First-principles data

crystal & symmetry & case & theory & remark & result & measured \\
\hline
HfTiWCu & Imm2 & - & HSE06 & - & cell volume per atom 16.4 Å3/atom & - \\
Ge₂LaNbO₆ & R3 & - & rVV10 & - & CBM effective mass 2.07 mₑ & - \\
LaCuSb & P6̄m2 & on the lattice of LaPtSb & revTPSS & - & density of electronic states g(E) within roughly 0.2 eV on either side of the Fermi level 0.817 states/eV per atom; mean Fermi velocity ⟨vF⟩ 3.180 10⁵ m/s & - \\
TiNiSb & P4/nmm & - & HISS+SOC & - & cell volume per atom 16.2 Å3/atom & TiNiSb (F-43m): volume = 16.92 Å³/atom (diffraction) \\
Sn₅SiC₂ & R3m & - & r2SCAN+rVV10 & - & ΔEf 0.60 eV/atom & - \\
LaBr₂I & R3̄m & - & r2SCAN+D3(BJ) & without LO-TO splitting & highest-frequency Γ mode without LO–TO splitting 175 cm-1 & - \\
C₂BrNO & P1̄ & at 1.5 GPa & r2SCAN+D3(BJ) & without LO-TO splitting & highest-frequency Γ mode without LO–TO splitting 2295 cm-1 & - \\
RbIn₂TlSe₄ & P6̄m2 & -1% biaxial strain in the (10-10) plane & PBEsol & doubtful & ⟨ε∞⟩ 9.619; zero-frequency electronic refractive index (directional average) 3.101 & - \\